compound & symmetry & case & method & remark & top zone-centre optical mode [cm-1] & measured \\
\hline
Ba2AuO2I & R-3m & - & PET-OMAD-S (machine-learned potential) & without LO-TO splitting & 565 & - \\
monoclinic Hg$_{3}$Al$_{3}$Sb$_{3}$SO$_{2}$ & Cm & - & r²SCAN & without LO-TO splitting & 810 & - \\
trigonal Mg$_{2}$Pd$_{3}$Sb & P-3m1 & -1.2% biaxial strain in the (0001) plane & r²SCAN & without LO-TO splitting & 268 & - \\
Pb2Zn2S3Te & R3m & - & PBEsol & without LO-TO splitting & 308 & - \\
Ta2V3Re & R-3m & - & PBEsol & without LO-TO splitting & 425 & - \\
orthorhombic ordered Mg$_{0.5}$Zn$_{0.5}$O & Cmmm & at 1.5 GPa & PBEsol & without LO-TO splitting & 604 & - \\
monoclinic ordered Na$_{0.5}$Rb$_{0.5}$BiS$_{2}$ & C2 & - & HSE06 & without LO-TO splitting & 298 & - \\
cubic TiAuGa & F-43m & - & HSE06 & without LO-TO splitting & 233 & - \\
1T-VS2 & P-3m1 & +3.38% shear strain between [11-20] and [0001] & r2SCAN+D3(BJ) & without LO-TO splitting & 397 & unstrained VS2 (P-3m1): highest zone-centre phonon 390 cm⁻¹ (powder, 5 K, far-infrared absorption in a CsI pellet) \\
CuInSiS4 & I-4 & +1% biaxial strain in the (001) plane & r²SCAN & without LO-TO splitting & 522 & - \\
orthorhombic WP & - & +4.5% biaxial strain in the (001) plane, other dimensions held & PBEsol & without LO-TO splitting & 378 & - \\
trigonal ordered AgIn$_{0.5}$Ga$_{0.5}$O$_{2}$ & P-3m1 & - & MACE-MPA-0 (machine-learned potential) & without LO-TO splitting & 591 & - \\
orthorhombic ordered In$_{0.8}$Al$_{0.2}$Sb$_{0.6}$As$_{0.4}$ & Imm2 & on the lattice of Ga4AlSb3As2 & PBEsol & without LO-TO splitting & 384 & - \\
rhombohedral ScRhH$_{6}$ & R-3m & - & PET-OMAD-S (machine-learned potential) & without LO-TO splitting & 2073 & - \\
tetragonal Ta$_{3}$Cr$_{2}$ & I4/mmm & - & HSEsol & without LO-TO splitting & 297 & - \\
rhombohedral SbGaPAs & R3m & - & PET-MAD-S 1.6 (machine-learned potential) & without LO-TO splitting & 387 & - \\
In2Si2S3O3 & P1 & -1% uniaxial strain along [001] & PET-MAD-S 1.6 (machine-learned potential) & without LO-TO splitting & 843 & - \\
cubic PdIn & Pm-3m & +2% biaxial strain in the (111) plane & LDA & without LO-TO splitting & 163 & - \\
tetragonal WPt$_{2}$ & I4/mmm & on the lattice of TaPt2 & r²SCAN & without LO-TO splitting & 158 & - \\
LiZn2GaSe4 & I-42m & - & SevenNet-l3i5 (machine-learned potential) & without LO-TO splitting & 344 & - \\
cubic Bi$_{2}$Ir & Fm-3m & - & r²SCAN & without LO-TO splitting & 118 & - \\
monoclinic MgCdZnS$_{3}$ & Cm & - & PBEsol & without LO-TO splitting & 349 & - \\
tetragonal Zr$_{2}$CuH$_{2}$ & I4/mmm & - & r²SCAN & without LO-TO splitting & 1185 & - \\
BaGa2Te4 & Cccm & - & PBEsol & without LO-TO splitting & 231 & - \\
delafossite CuInO$_{2}$ & - & +2.4% shear strain between [0001] and [1-100] & HSE06 & without LO-TO splitting & 675 & unstrained CuInO2 (3-layer polytype, R-3m): highest zone-centre phonon 678 cm⁻¹ (powder, Raman) \\
MnNi3Ga2 & P-3m1 & +1.5% biaxial strain in the (0001) plane & SevenNet-0 (machine-learned potential) & without LO-TO splitting & 233 & - \\
hexagonal GeC & P-6m2 & - & GFN1-xTB (tight binding) & without LO-TO splitting & 906 & - \\
Hf2MoN & Immm & - & PET-OMat-S (machine-learned potential) & without LO-TO splitting & 658 & - \\
tetragonal V$_{3}$Al & P4/mmm & -0.8% biaxial strain in the (100) plane & MACE-MPA-0 (machine-learned potential) & without LO-TO splitting & 291 & - \\
YBS3 & C2/m & - & PET-OMAD-S (machine-learned potential) & without LO-TO splitting & 689 & - \\
orthorhombic GaAl$_{2}$As$_{3}$ & Pmn2$_{1}$ & - & PET-OMat-S (machine-learned potential) & without LO-TO splitting & 365 & - \\
rhombohedral ZnS & R3m & +4.5% biaxial strain in the (0001) plane & Stillinger-Weber (force field) & without LO-TO splitting & 452 & unstrained ZnS (F-43m): highest zone-centre phonon 277.5 cm⁻¹ (16 K, Raman scattering) \\